At the r2SCAN+rVV10 level, TlHgCl3 (space group Pm-3m) shows a V/N of 28.3 Å^3/atom.

According to DFT (r2SCAN), TcMnO$_{3}$ (space group R-3) has a V/N of 11.1 Å^3/atom.

At the r2SCAN+rVV10 level, FeNaBr$_{4}$ (space group P2$_{1}$2$_{1}$2$_{1}$) shows a V/N of 29.8 Å^3/atom.

At the r2SCAN+D4 level, NH4SbCl6 (space group C2/c) shows a V/N of 18.5 Å^3/atom. In experiments on NH4SbCl6 (C2/c), the volume is 18.47 Å³/atom (diffraction).

At the r2SCAN+rVV10 level, Ba$_{2}$RaCl$_{6}$ (space group Immm) shows a V/N of 33.1 Å^3/atom.

At the r2SCAN+rVV10 level, InCo$_{2}$CuTe$_{4}$ (space group I-42m) shows a V/N of 27.6 Å^3/atom.

According to DFT-PBE, vacancy-ordered double perovskite Cs$_{2}$TeI$_{6}$ has a V/N of 49.1 Å^3/atom.

At the r2SCAN+rVV10 level, WSeS (space group R-3m) shows a V/N of 20.4 Å^3/atom.